Computed values

SC16 GaAs; GFN1-xTB (tight binding); Voigt–Reuss–Hill shear modulus: 32.28 GPa; Hill-averaged Young's modulus: 80.61 GPa; elastic stiffness constant C<sub>11</sub>: 98.29 GPa; elastic stiffness constant C<sub>12</sub>: 30.95 GPa; elastic stiffness constant C<sub>44</sub>: 31.39 GPa; Poisson's ratio from the Hill-averaged bulk and shear moduli: 0.248; vs measured: GaAs (F-43m): shear modulus 47 GPa (polycrystal, 298 K), Young's modulus 117 GPa; GaAs (sphalerite, F-43m): Poisson's ratio 0.29
B2 RuSi, uniaxially strained by -3% along [110], zero transverse strain; DFT (PBE) (remark: without LO-TO splitting); highest Γ-point phonon frequency: 283 cm^-1
CoNi<sub>3</sub>Si<sub>8</sub> (space group P4/mmm), (001) biaxial strain, ε = +2%; TPSS; DOS within ~0.4 eV of E<sub>F</sub>: 0.221 states/eV per atom
α-GeTe (space group R3m); PET-MAD-S 1.6 (machine-learned potential); volume per atom: 27.8 Å³/atom; vs measured: GeTe (Fm-3m): volume 26.81 Å³/atom (diffraction)
TiWAl6 (space group P4/mmm), -0.8% biaxial strain in the (001) plane; WC; computed band-gap energy: 0.00 eV
rock salt ScAs (space group Fm-3m); DFT (r2SCAN); Poisson's ratio from the Hill-averaged bulk and shear moduli: 0.229; speed of sound (longitudinal, polycrystalline): 5.995 km s⁻¹; shear sound speed (polycrystalline): 3.556 km s⁻¹; Debye temperature from elastic constants: 427.7 K
Fe<sub>3</sub>Mn (space group R-3m); MACE-MPA-0 (machine-learned potential); volume per atom: 11.4 Å³/atom
Na<sub>6</sub>NBi (space group P-6m2); DFT (PBEsol); volume per atom: 24.1 Å³/atom
PbSiI6 (space group C2); MACE-MPA-0+D3(BJ) (machine-learned potential); formation energy: -0.66 eV atom⁻¹
Ni9Al3C (space group P4/mmm); AM05; computed band-gap energy: 0.00 eV
NbMoSSe<sub>3</sub> (space group P3m1), +2% axial strain in the [1-100] direction; r2SCAN+rVV10; DOS within ~0.2 eV of E<sub>F</sub>: 0.444 states/eV per atom
Al<sub>2</sub>PAs (space group R3m), -0.75% axial strain in the [11-20] direction; SevenNet-l3i5+D3(BJ) (machine-learned potential); frequency of the lowest Γ-point optical mode (negative values denote imaginary frequencies): 85.34 cm^-1
InGaSb<sub>2</sub> (space group P3m1), shear strain of +3% between the [11-20] and [1-100] directions; DFT (LDA); frequency of the lowest Γ-point optical mode (negative values denote imaginary frequencies): 30.76 cm^-1
Sb<sub>2</sub>S<sub>3</sub> (space group R-3m); PBE+D3(BJ); frequency of the lowest Γ-point optical mode (negative values denote imaginary frequencies): 55.95 cm^-1
La3Mn5ZrO14 (space group P321); PBE+U; largest local magnetic moment (spin contribution): 4.250 μ_B
WMoS4 (space group P-6m2); DFT (LDA); computed minimum direct band gap: 1.549 eV; vs measured: Mo0.5W0.5S2 (alloy, 2H, P63/mmc): smallest direct gap 1.94 eV (80 K, reflectance spectroscopy)
orthorhombic LaVO<sub>3</sub>, ferromagnetic (010) planes stacked antiferromagnetically; DFT (PBE); DOS within ~0.4 eV of E<sub>F</sub>: 0.480 states/eV per atom; largest local magnetic moment (spin contribution): 1.668 μ_B; energy relative to the ferromagnetically initialized configuration: -23.84 meV per V atom; vs measured: LaVO3 (distorted perovskite, Pnma): ordered moment 1.3 μB (for V, neutron scattering)
Cu<sub>6</sub>SeS<sub>5</sub> (space group Cm); DFT (r2SCAN); formation energy: -0.28 eV atom⁻¹
AgCu<sub>2</sub>In (space group F-43m); WC; volume per atom: 15.3 Å³/atom
Se3Cl2 (space group P21/c), -2.4% uniaxial strain along [100]; r2SCAN+D3(BJ); lattice parameter a: 6.798 Å; lattice constant b: 7.971 Å; length of lattice vector c: 10.82 Å; volumetric mass density: 3.960 g/cc; mean nearest-neighbour distance: 2.301 Å; minimum first-shell distance around Se: 2.223 Å
Sn<sub>2</sub>SSe<sub>3</sub> (space group P3m1), (0001) biaxial strain, ε = -0.75%; PBE+D3(BJ); lattice parameter a: 3.769 Å; length of lattice vector c: 12.00 Å; volumetric mass density: 5.694 g/cc; mean nearest-neighbour distance: 2.679 Å; minimum first-shell distance around S: 2.618 Å; longest S–neighbour distance in the first coordination sphere: 2.618 Å
Co<sub>4</sub>GeSi<sub>3</sub> (space group R3), +2% axial strain in the [11-20] direction; DFT (LDA); volume per atom: 10.7 Å³/atom
BeCd<sub>4</sub>Zn<sub>3</sub>S<sub>8</sub> (space group Pm); MACE-MPA-0+D3(BJ) (machine-learned potential) (remark: without LO-TO splitting); highest Γ-point phonon frequency: 507 cm^-1
Cu<sub>8</sub>O<sub>2</sub>SeS (space group F-43m), (001) biaxial strain, ε = -3%; DFT (PBEsol); average electron effective mass: 0.19 m0
Li3Sb (space group Pm-3m); DFT (LDA); formation energy: -0.49 eV atom⁻¹
BaS (space group P6<sub>3</sub>/mmc), uniaxially strained by +2.4% along [1-100], zero transverse strain; DFT (PBE); energy relative to the unstrained structure: 4.052 meV per atom; longitudinal stress in uniaxial tension (+) or compression (−): 1.616 GPa
beta-Na<sub>3</sub>PS<sub>4</sub>, +3% axial strain in the [111] direction; HSE06@PBE; computed minimum direct band gap: 3.290 eV; vs measured: unstrained Na3PS4 (P-421c): band gap 4.05 eV (powder, UV-vis diffuse reflectance)
Ti<sub>4</sub>CN<sub>3</sub> (space group C2/m), +0.8% axial strain in the [100] direction; DFT (LDA); DOS within ~0.2 eV of E<sub>F</sub>: 0.349 states/eV per atom; energy relative to the unstrained structure: 0.895 meV per atom; longitudinal stress in uniaxial tension (+) or compression (−): 3.872 GPa
NiAs-type SnCu (space group P6<sub>3</sub>/mmc), -1.5% axial strain in the [0001] direction; DFT (PBEsol); DOS within ~0.2 eV of E<sub>F</sub>: 0.323 states/eV per atom; mean Fermi velocity ⟨v<sub>F</sub>⟩: 11.73 10⁵ m/s; longitudinal stress in uniaxial tension (+) or compression (−): -2.170 GPa
Ga<sub>2</sub>NP (space group Cm), uniaxially strained by +1.5% along [001], zero transverse strain; PBE+D3(BJ); energy relative to the unstrained structure: 2.009 meV per atom; longitudinal stress in uniaxial tension (+) or compression (−): 2.721 GPa
SiO<sub>2</sub> (space group Cc), -3% axial strain in the [100] direction; PET-OMAD-S (machine-learned potential); energy relative to the unstrained structure: 1.961 meV per atom; longitudinal stress in uniaxial tension (+) or compression (−): -1.361 GPa
zinc-blende SiGe (space group F-43m), +1% biaxial strain in the (001) plane; DFT (LDA) (remark: without LO-TO splitting); highest Γ-point phonon frequency: 407 cm^-1; vs measured: Si0.5Ge0.5 (diamond-type random alloy, Fd-3m): highest zone-centre phonon 490 cm⁻¹ (film, 300 K, Raman scattering)